cristobalite-type PNO (I2$_1$2$_1$2$_1$, orthorhombic), O$_{\mathrm{i}}^{0}$, 48-atom cell
functional: HSE06 hybrid DFT
computed largest energy gap near the Fermi level: 6.489 eV
computed gap between the highest occupied and lowest unoccupied levels: 6.489 eV

Ga$_2$Te$_5$ (digallium pentatelluride) (I4/m, tetragonal), Sc$_{\mathrm{Te}}$ (3-fold site), 1 in 20
functional: DD-RSH-CAM
computed largest energy gap near the Fermi level: 0.544 eV
computed gap between the highest occupied and lowest unoccupied levels: 0.544 eV
total magnetization of the cell: 1 μB
highest spin magnetic moment among all atomic sites: 0.293 μB
expt.: Ga2Te5 (I4/m): smallest direct gap = 1.36 eV (film, optical absorption corrected for scattering)

CaInCl$_3$ (Cmcm, orthorhombic)
functional: DFT-LDA
computed largest energy gap near the Fermi level: 3.134 eV
computed gap between the highest occupied and lowest unoccupied levels: 3.134 eV

LiCd$_2$GaSe$_4$ (I-4, tetragonal)
functional: HISS
computed largest energy gap near the Fermi level: 2.670 eV
computed gap between the highest occupied and lowest unoccupied levels: 2.670 eV

MgIn2Se4 (Fd-3m)
functional: rev-vdW-DF2
computed largest energy gap near the Fermi level: 0.699 eV
computed gap between the highest occupied and lowest unoccupied levels: 0.699 eV

Y$_2$MnAsO$_8$ (I-4m2, tetragonal)
functional: r2SCAN+rVV10
computed largest energy gap near the Fermi level: 1.520 eV
computed gap between the highest occupied and lowest unoccupied levels: 1.520 eV

Mg$_3$Cd$_2$HgTe$_6$ (P3m1, trigonal), Cd$_{\mathrm{Hg}}^{0}$, 48-atom cell
functional: TASK
computed largest energy gap near the Fermi level: 1.544 eV
computed gap between the highest occupied and lowest unoccupied levels: 1.544 eV

ordered Ba$_{0.75}$Ca$_{0.25}$F$_2$ (I4/mmm, tetragonal)
functional: DFT (PBEsol)
remark: doubtful: it relaxed to a cell whose proportions differ from the given one's by over 8%
computed largest energy gap near the Fermi level: 6.468 eV
computed gap between the highest occupied and lowest unoccupied levels: 6.468 eV

CdZnI4 (P-4m2), Br substituting for I (next to 2 Cd), 1 in 16
functional: HSE06+D3(BJ)
computed largest energy gap near the Fermi level: 3.245 eV
computed gap between the highest occupied and lowest unoccupied levels: 3.245 eV

TaVO5 (Pmc21), neutral O vacancy (site 5 of 5), 28-atom cell
functional: HSE06 hybrid DFT
remark: doubtful
computed largest energy gap near the Fermi level: 1.314 eV

kesterite Cu$_2$ZnGeTe$_4$, Sc$_{\mathrm{Cu}}$ (site 2 of 2), 1 in 8
functional: HSE06 hybrid DFT
computed largest energy gap near the Fermi level: 0.221 eV
computed gap between the highest occupied and lowest unoccupied levels: 0.000 eV

Ba$_2$SeH$_2$ (P-3m1, trigonal)
functional: TPSS
computed largest energy gap near the Fermi level: 2.392 eV
computed gap between the highest occupied and lowest unoccupied levels: 2.392 eV

MgCd$_5$S$_4$Te$_2$ (Cm, monoclinic), Au$_{\mathrm{Cd}}$ (site 3 of 5), 1 in 15
functional: TM
computed largest energy gap near the Fermi level: 0.661 eV
computed gap between the highest occupied and lowest unoccupied levels: 0.000 eV

Na$_2$NiVF$_7$ (Imma, orthorhombic), v$_{\mathrm{F}}^{0}$ (next to 1 V), 44-atom cell
functional: HSE06 hybrid DFT
remark: not the ground state; doubtful
computed largest energy gap near the Fermi level: 2.533 eV

BaCuPS$_4$ (I-4, tetragonal), Zn$_{\mathrm{Cu}}$, 1 in 4
functional: r2SCAN meta-GGA
computed largest energy gap near the Fermi level: 2.044 eV
computed gap between the highest occupied and lowest unoccupied levels: 0.000 eV

LiLaC$_2$O$_6$ (C2/c, monoclinic)
functional: r2SCAN+rVV10
computed largest energy gap near the Fermi level: 5.145 eV
computed gap between the highest occupied and lowest unoccupied levels: 5.145 eV

Ga$_9$Al$_{16}$Pb$_2$P$_{18}$As$_9$ (Cm, monoclinic), close pair
functional: HSE06 hybrid DFT
computed largest energy gap near the Fermi level: 1.024 eV

In$_2$Ga$_2$Al$_3$N$_7$ (R3m, rhombohedral), Si$_{\mathrm{Al}}$ (site 2 of 3), 11.1% Si
functional: HSE06 hybrid DFT
computed largest energy gap near the Fermi level: 1.516 eV
computed gap between the highest occupied and lowest unoccupied levels: 0.000 eV

ordered Si$_{0.5}$Ge$_{0.5}$ (Pmma, orthorhombic), In$_{\mathrm{Si}}$, 1 in 16
functional: HSE06 hybrid DFT
computed largest energy gap near the Fermi level: 0.715 eV
computed gap between the highest occupied and lowest unoccupied levels: 0.000 eV
expt.: Si0.5Ge0.5 (alloy, amorphous): optical gap = 1.43 eV (film, hydrogenated a-Si,Ge:H, about 50 at.% Ge, magnetron sputtered, Tauc plot)

Sc$_2$IrBiO$_8$ (Cmmm, orthorhombic), Bi$_{\mathrm{Sc}}^{0}$, 24-atom cell
functional: BEEF-vdW
remark: not the ground state; doubtful: the moment doesn't fit the electron count, so bands are partly filled on this k-mesh
computed largest energy gap near the Fermi level: 0.593 eV
computed gap between the highest occupied and lowest unoccupied levels: 0.000 eV

TaN (I41md), O substituting for N, 1 in 18
functional: r2SCAN meta-GGA
remark: doubtful: the k-points may have missed a band edge, or a crossing of bands
computed largest energy gap near the Fermi level: 0.758 eV
computed gap between the highest occupied and lowest unoccupied levels: 0.000 eV
expt.: undoped TaN (ε, hexagonal B35): band gap = 0 eV (a metal, no gap)

BaV$_2$P$_4$O$_{14}$ (P-1, triclinic), Sn$_{\mathrm{V}}$, 1 in 4
functional: HSE12s
remark: doubtful
computed largest energy gap near the Fermi level: 3.810 eV

β-vanadium(V) oxide, Pb$_{\mathrm{V}}$ (4-fold site), 1 in 8
functional: HISS
computed largest energy gap near the Fermi level: 3.392 eV
computed gap between the highest occupied and lowest unoccupied levels: 3.392 eV
total magnetization of the cell: 1 μB
highest spin magnetic moment among all atomic sites: 0.816 μB
expt.: undoped V2O5 (Pmmn): band gap = 2.1 eV

ordered W$_{0.5}$Mo$_{0.5}$S$_2$, atomically thin sheet
functional: SCAN+rVV10
computed largest energy gap near the Fermi level: 1.856 eV
computed gap between the highest occupied and lowest unoccupied levels: 1.856 eV